Calculated properties

* cubic diamond (C), Ge_C, neutral, 1e20 defects/cm³: r²SCAN + T-matrix and Boltzmann transport (remark: this method missed its lab check) κ_L at 200 K 932 W/(m·K), κ_L at 400 K 508 W/(m·K), κ_L at 600 K 438 W/(m·K)
* bixbyite In2O3 (Ia-3): r²SCAN + Boltzmann transport (3- and 4-phonon and isotope scattering) (remark: not checked against measurements) κ_L at 200 K 23.5 W/(m·K), κ_L at 300 K 13.4 W/(m·K), κ_L at 400 K 9.65 W/(m·K), κ_L at 600 K 6.34 W/(m·K); vs observed: thermal conductivity = 13.1 W/(m K) (300 K)
* GaAs, B_i, charge +1, no free-carrier scattering, 1e20 defects/cm³: r²SCAN + T-matrix and Boltzmann transport (remark: this method missed its lab check on dopants that give free carriers; the defect's scattering is probably a little low) κ_L at 200 K 29.7 W/(m·K), κ_L at 400 K 17.4 W/(m·K), κ_L at 600 K 12.4 W/(m·K)
* cubic BN (F-43m), Cl_N, charge +2, no free-carrier scattering, 1e20 defects/cm³: r²SCAN + T-matrix and Boltzmann transport (remark: this method missed its lab check on dopants that give free carriers; the defect's scattering is probably a little low) κ_L at 200 K 874 W/(m·K), κ_L at 400 K 334 W/(m·K), κ_L at 600 K 261 W/(m·K)
* zincblende Ge0.5Si0.5, In_Ge, ordered model, charge -1, no free-carrier scattering, 1e20 defects/cm³: r²SCAN + T-matrix and Boltzmann transport (remark: this method missed its lab check on dopants that give free carriers; the real, disordered material conducts heat much less well) κ_L at 200 K 87.0 W/(m·K), κ_L at 400 K 48.6 W/(m·K), κ_L at 600 K 35.5 W/(m·K)
* 3C-SiC (F-43m), Ag_C, charge +3, no free-carrier scattering, 1e20 defects/cm³: r²SCAN + T-matrix and Boltzmann transport (remark: this method missed its lab check on dopants that give free carriers; the defect's scattering is probably a little low) κ_L at 200 K 229 W/(m·K), κ_L at 400 K 155 W/(m·K), κ_L at 600 K 116 W/(m·K)
* corundum-type Ga2O3, Mg_Ga, charge -1, no free-carrier scattering, 1e20 defects/cm³, averaged over directions: PBEsol (partly with r²SCAN force constants) + T-matrix and Boltzmann transport (remark: the same calculation in r2SCAN missed its lab check on dopants that give free carriers; the defect's scattering is probably a little low) κ_L at 200 K 24.9 W/(m·K), κ_L at 400 K 10.6 W/(m·K), κ_L at 600 K 6.95 W/(m·K)
* alpha-Al2O3 (R-3c), Ca on Al's site, charge -1, no free-carrier scattering, 1e20 defects/cm³, averaged over directions: HSE06 (partly with r²SCAN force constants) + T-matrix and Boltzmann transport (remark: the same calculation in r2SCAN missed its lab check on dopants that give free carriers; the defect's scattering is probably a little low) κ_L at 200 K 52.0 W/(m·K), κ_L at 400 K 22.0 W/(m·K), κ_L at 600 K 14.7 W/(m·K)
* AlAs, La_Al, neutral, 1e20 defects/cm³: r²SCAN + T-matrix and Boltzmann transport (remark: this method missed its lab check) κ_L at 200 K 32.4 W/(m·K), κ_L at 400 K 21.9 W/(m·K), κ_L at 600 K 16.8 W/(m·K)
* wurtzite BeO (P63mc), F_i, charge -1, no free-carrier scattering, 1e20 defects/cm³, averaged over directions: r²SCAN + T-matrix and Boltzmann transport (remark: this method missed its lab check on dopants that give free carriers; the defect's scattering is probably a little low) κ_L at 200 K 203 W/(m·K), κ_L at 400 K 114 W/(m·K), κ_L at 600 K 83.8 W/(m·K)
* GaN, Nb_Ga, charge +2, no free-carrier scattering, 1e20 defects/cm³, averaged over directions: HSE06 (partly with r²SCAN force constants) + T-matrix and Boltzmann transport (remark: the same calculation in r2SCAN missed its lab check on dopants that give free carriers; the defect's scattering is probably a little low; from a small supercell, whose images affect the defect strongly) κ_L at 200 K 240 W/(m·K), κ_L at 400 K 116 W/(m·K), κ_L at 600 K 79.1 W/(m·K)
* β-Si3N4, N vacancy, 2c (on the threefold axis) N site, charge +1, no free-carrier scattering, 1e20 defects/cm³, averaged over directions: PBEsol (partly with r²SCAN force constants) + T-matrix and Boltzmann transport (remark: the same calculation in r2SCAN missed its lab check on dopants that give free carriers; the defect's scattering is probably a little low; this method makes the pure crystal's conductivity far too high; a lower structure may have been missed; this charge state may not be the stable one) κ_L at 200 K 127 W/(m·K), κ_L at 400 K 67.8 W/(m·K), κ_L at 600 K 46.8 W/(m·K)
* diamond cubic Si (Fd-3m), Sb on Si's site, charge +1, no free-carrier scattering, 1e20 defects/cm³: HSE06 (partly with r²SCAN force constants) + T-matrix and Boltzmann transport (remark: the same calculation in r2SCAN missed its lab check on dopants that give free carriers) κ_L at 200 K 110 W/(m·K), κ_L at 400 K 62.7 W/(m·K), κ_L at 600 K 44.7 W/(m·K)
* rhombohedral ZnInGaO4 (R3m), Li_Zn, ordered model, charge -1, no free-carrier scattering, 1e20 defects/cm³, averaged over directions: HSE06 (partly with r²SCAN force constants) + T-matrix and Boltzmann transport (remark: the same calculation in r2SCAN missed its lab check on dopants that give free carriers; the defect's scattering is probably a little low; the real, disordered material conducts heat much less well) κ_L at 200 K 38.2 W/(m·K), κ_L at 400 K 16.4 W/(m·K), κ_L at 600 K 10.5 W/(m·K)
* InP, Y_In, neutral, 1e20 defects/cm³: HSE06 (partly with r²SCAN force constants) + T-matrix and Boltzmann transport (remark: the same calculation in r2SCAN missed its lab check) κ_L at 200 K 43.0 W/(m·K), κ_L at 400 K 24.0 W/(m·K), κ_L at 600 K 16.5 W/(m·K)
* MgO, P_Mg, charge +3, no free-carrier scattering, 1e20 defects/cm³: r²SCAN + T-matrix and Boltzmann transport (remark: this method missed its lab check on dopants that give free carriers; the defect's scattering is probably a little low) κ_L at 200 K 64.3 W/(m·K), κ_L at 400 K 31.8 W/(m·K), κ_L at 600 K 21.0 W/(m·K)
* cubic BAs, N_i, charge -1, no free-carrier scattering, 1e20 defects/cm³: r²SCAN + T-matrix and Boltzmann transport (remark: this method missed its lab check on dopants that give free carriers; rough, as an atom is too loosely held to be harmonic) κ_L at 200 K 269 W/(m·K), κ_L at 400 K 173 W/(m·K), κ_L at 600 K 136 W/(m·K)
* wurtzite AlN (P63mc), Mo on Al's site, charge +1, 2 unpaired electrons, no free-carrier scattering, 1e20 defects/cm³, averaged over directions: HSE06 (partly with r²SCAN force constants) + T-matrix and Boltzmann transport (remark: the same calculation in r2SCAN missed its lab check on dopants that give free carriers; the defect's scattering is probably a little low; leaves out scattering by the defect's spin or reorientation) κ_L at 200 K 182 W/(m·K), κ_L at 400 K 106 W/(m·K), κ_L at 600 K 76.3 W/(m·K)
* monoclinic ZrO2 (P21/c), vacancy on O's site, fourfold O site, charge +2, no free-carrier scattering, 1e20 defects/cm³, averaged over directions: PBEsol (partly with r²SCAN force constants) + T-matrix and Boltzmann transport (remark: the same calculation in r2SCAN missed its lab check on dopants that give free carriers; the defect's scattering is probably a little low; the host's anharmonic force constants fit less well than usual; a lower structure may have been missed; this charge state may not be the stable one) κ_L at 200 K 13.1 W/(m·K), κ_L at 400 K 6.95 W/(m·K), κ_L at 600 K 4.97 W/(m·K)
* Ge, Bi_Ge, charge +1, no free-carrier scattering, 1e20 defects/cm³: HSE06 (partly with r²SCAN force constants) + T-matrix and Boltzmann transport (remark: the same calculation in r2SCAN missed its lab check on dopants that give free carriers) κ_L at 200 K 54.9 W/(m·K), κ_L at 400 K 31.2 W/(m·K), κ_L at 600 K 22.0 W/(m·K)
* zincblende BP (F-43m), La_B, neutral, La relaxed off the site, 1e20 defects/cm³: PBEsol (partly with r²SCAN force constants) + T-matrix and Boltzmann transport (remark: the same calculation in r2SCAN missed its lab check; from a small supercell, whose images affect the defect strongly; the force constants are rough) κ_L at 200 K 108 W/(m·K), κ_L at 400 K 75.5 W/(m·K), κ_L at 600 K 61.6 W/(m·K)
* GaP, Al_Ga, neutral, 1e20 defects/cm³: r²SCAN + T-matrix and Boltzmann transport (remark: this method missed its lab check) κ_L at 200 K 116 W/(m·K), κ_L at 400 K 57.5 W/(m·K), κ_L at 600 K 36.9 W/(m·K)
* ZnO, As_Zn, charge +1, no free-carrier scattering, 1e20 defects/cm³, averaged over directions: HSE06 (partly with r²SCAN force constants) + T-matrix and Boltzmann transport (remark: the same calculation in r2SCAN missed its lab check on dopants that give free carriers; the defect's scattering is probably a little low) κ_L at 200 K 35.3 W/(m·K), κ_L at 400 K 20.4 W/(m·K), κ_L at 600 K 14.4 W/(m·K)